DFT results

formula & symmetry & case & expt. & theory & remark & result \\
\hline
BaMgAsH & P3m1, no. 156 & - & - & HISS & - & calculated band gap E$_g$ 2.77 eV \\
(110) VNiGa$_2$ surface & P4/mmm, no. 123 & 5.7-Å-thick slab & - & DFT-PBEsol & doubtful & density of states within about 0.2 eV of the Fermi energy 0.636 states/eV per atom; electron spin polarization in an energy window around E$_F$ -0.02 %; maximum local spin moment 1.228 μ_B \\
NiZn$_6$ & Cmcm, no. 63 & neutral V$_{\mathrm{Zn}}$ defect (next to 2 Ni and 9 Zn), 28-atom host supercell, Ni-rich regime & - & DFT (LDA) & doubtful: it includes the strain energy of another functional's geometry & formation energy E$_f$ 1.09 eV \\
gamma′-trinickel aluminide & Pm-3m, no. 221 & - & ordered moment = 0.075 μB (cubic Cu3Au type (L1_2), for Ni, magnetisation) & DFT-r2SCAN & - & density of states within about 0.4 eV of the Fermi energy 0.620 states/eV per atom; electron spin polarization in an energy window around E$_F$ -50.51 %; maximum local spin moment 0.325 μ_B \\
(10-10) Pd$_2$Ag$_7$ surface & P-31m, no. 162 & 17.0-Å-thick slab & - & DFT (LDA) & - & density of states within about 0.2 eV of the Fermi energy 0.316 states/eV per atom \\
Ti3Nb3Si4 & Amm2 & Mn substituting for Ti (6-fold site), 1 in 9 & - & DFT-r2SCAN & doubtful & substitution energy 1.78 eV \\
KCNS & - & (010) film, about 13 Å thick, with O for the outermost S & - & optB88-vdW & - & CBM depth below vacuum 1.68 eV \\
HgZnSSe & Cm, no. 8 & - & - & PET-MAD-S 1.6+D3(BJ) (machine-learned potential) & - & Voigt–Reuss–Hill shear modulus 18.49 GPa; isotropic Young's modulus in the Voigt–Reuss–Hill (VRH) scheme 50.32 GPa; VRH Poisson's ratio 0.361; polycrystalline longitudinal sound velocity 3.598 km s⁻¹; speed of sound (shear waves, polycrystal) 1.679 km s⁻¹; elastic Debye temperature θ$_D$ 195.5 K \\
(100) HfTaAu surface & P4/nmm, no. 129 & 10.3-Å-thick slab & - & DFT-r2SCAN & - & E$_{vac}$ − E$_F$ 3.87 eV \\
Y$_3$ZnAg$_2$ & P-3m1, no. 164 & - & - & PET-OMAD-S (machine-learned potential) & - & average volume per atom 22.6 Å³/atom \\
(001) Zr$_2$TiO$_6$ surface & P4$_2$/mnm, no. 136 & 14.1-Å-thick slab & - & SevenNet-l3i5+D3(BJ) (machine-learned potential) & - & specific surface energy 2.03 J/m2 \\
BaZrO$_3$ (barium zirconium oxide) & R-3, no. 148 & - & - & DFT-r2SCAN & - & effective mass of electrons 0.55 mₑ \\
Ba$_2$MgAsSb & Cmc2$_1$, no. 36 & - & - & SG4 & - & calculated minimum direct band gap 1.061 eV \\
GaAlSeS & P3m1, no. 156 & sheet, 4-layer-thick film & - & HSE06+D3 & - & calculated minimum direct band gap 1.867 eV \\
PtS2 & - & sheet & - & HSEsol & - & calculated width of the largest electronic gap close to E$_F$ 2.638 eV; calculated gap between the highest occupied and lowest unoccupied levels 2.638 eV \\
CoPdNi2 & R3m & (11-20) surface, 3.8 Å film & - & DFT-r2SCAN & - & specific surface energy 2.09 J/m2 \\
Ti$_5$In$_2$Sb & I4/mmm, no. 139 & - & - & DFT-PBEsol & - & density of states within about 0.4 eV of the Fermi energy 0.933 states/eV per atom \\
(100) Nb$_3$Ru$_4$Cu surface & I4/mmm, no. 139 & 8.8-Å-thick slab & - & DFT-HSE06 & - & calculated band gap E$_g$ 0.00 eV \\
Pd$_2$Te$_2$SeS & P2$_1$, no. 4 & neutral V$_{\mathrm{Pd}}$ defect (site 1 of 2), relative to the pure elements, supercell of 24 atoms & - & rVV10 & doubtful: it relaxed to a cell whose proportions differ from the given one's by over 8% & formation energy E$_f$ 1.01 eV \\
NbS & P-3m1 & Ti substituting for Nb, 1 in 18 & - & DFT-PBEsol & - & density of states within about 0.4 eV of the Fermi energy 0.608 states/eV per atom \\
Zr$_6$ZnBi$_2$ & P-62m, no. 189 & - & - & OFR2 & doubtful: it includes the strain energy of another functional's geometry & enthalpy of formation -0.39 eV per atom \\
(100) Zn$_5$S$_3$Se$_2$ surface & Imm2, no. 44 & 7.7-Å-thick slab & - & HLE16 & - & ionization potential 7.65 eV \\
NiZn$_2$O$_4$ & Imma, no. 74 & - & - & DFT-HSE06 & - & density of states within about 0.4 eV of the Fermi energy 0.006 states/eV per atom \\
Hg$_2$Zn$_2$S$_3$Se & Cm, no. 8 & - & - & Stillinger-Weber (force field) & - & average volume per atom 23.2 Å³/atom \\
SrInSn$_4$ & Immm, no. 71 & - & - & PET-OMAD-S (machine-learned potential) & - & enthalpy of formation -0.32 eV per atom \\
Ti$_3$Ta$_3$C$_4$Si$_2$ & P-3m1, no. 164 & neutral V$_{\mathrm{C}}$ defect (site 2 of 2), cell size N$_{atoms}$ = 48 & - & DFT-HSE06 & - & density of states within about 0.4 eV of the Fermi energy 0.299 states/eV per atom \\
NaHgF3 & R3c & - & - & r2SCAN+D3(BJ)-ATM & - & effective mass of electrons 0.49 mₑ \\
Ti3Rh4In & C2/m & - & - & DFT-r2SCAN & - & unit cell dimension a 7.564 Å; b lattice parameter 4.367 Å; c-axis lattice parameter 7.864 Å; theoretical density 9.042 g/cm3; avg. NN distance r$_{NN}$ 2.576 Å; average distance d$_{avg}$ from Ti to the 8 nearest atoms 2.681 Å \\
(010) In$_2$AlN$_2$P surface & Imm2, no. 44 & 5.0-Å-thick slab & - & mBEEF & doubtful: it includes the strain energy of another functional's geometry & specific surface energy 0.20 J/m2 \\
(010) AgCd$_2$GaSe$_4$ surface & Cm, no. 8 & 8.4-Å-thick slab & - & HSE03 & - & CBM depth below vacuum 4.12 eV \\
(11-20) Pt$_2$PdNi$_3$ surface & P3m1, no. 156 & 4.0-Å-thick slab & - & WC & - & density of states within about 0.2 eV of the Fermi energy 1.737 states/eV per atom; electron spin polarization in an energy window around E$_F$ -71.40 %; maximum local spin moment 0.979 μ_B \\
(100) La$_3$Ni$_2$Ge$_2$ surface & Immm, no. 71 & 6.4-Å-thick slab & - & DFT-PBEsol & - & density of states within about 0.2 eV of the Fermi energy 0.926 states/eV per atom \\